Calculations on the (101) surface of Na2PdH4 [I4/mmm] (12.3 Å film) with GGA-PBEsol yield an E_vac − E_CBM of 2.58 eV.

Calculations on rhombohedral CsCrSe2 [R3m, #160] with HSE yield a volume of 26.4 A^3/atom.

Calculations on a P atom occupying a Sb lattice site (P_Sb) in tetradymite-type Sb2SeTe2 (substituted fraction x = 1/14) with HSE yield a calculated widest band gap in the vicinity of the Fermi level of 0.534 eV and a calculated energy gap between occupied and unoccupied states of 0.534 eV. Experiment gives undoped Sb2SeTe2 (R-3m) a band gap of 0.34 eV (296 K, optical transmission).

With PBEsol+DMFT, we obtain for hexagonal CrAl3(0001) [P63/mmc, #194] (4.5 Å thick) a calculated VBM–CBM gap of 0.00 eV.

With r2SCAN+rVV10, we obtain for a Mo atom occupying a Ge lattice site (Mo_Ge) in post-perovskite MgGeO3 (substituted fraction x = 1/6) (remark: doubtful) a calculated widest band gap in the vicinity of the Fermi level of 1.444 eV. As measured, undoped MgGeO3 (Pbca) has an optical gap of 5.68 eV (polycrystal, 295 K, diffuse reflectance).

With r²SCAN, we obtain for orthorhombic EuCl2(010) [Pnma, #62] (6.6 Å thick) a magnetic moment of 2.33 Bohr magnetons per atom.

Calculations on the (010) surface of Ba3Mg2As4 [C2/m] (6.8 Å film) with SevenNet-l3i5 (machine-learned potential) yield a γ_surf of 0.56 J/m^2.

Calculations on In2Al3P4As [Imm2] with HSE yield a calculated VBM–CBM gap of 2.14 eV.

With GGA-PBEsol, we obtain for monoclinic InGeTe3(010) [P21/m, #11] (8.5 Å thick) a density of states within about 0.2 eV of the Fermi energy of 0.395 states/eV per atom.

With r2SCAN+D4, we obtain for the (110) surface of Cu2SiS3 [Cmc21] (16.3 Å film) an E_vac − E_CBM of 3.85 eV.

Calculations on K2MgGeS4 [I-42m] with WC yield a calculated minimum direct energy gap of 2.929 eV.

Calculations on a Sb atom occupying a Ge lattice site (Sb_Ge) in tetragonal MgYGe [I4/mmm, #139] (substituted fraction x = 1/10) with GGA-PBEsol yield a substitution energy of -0.41 eV.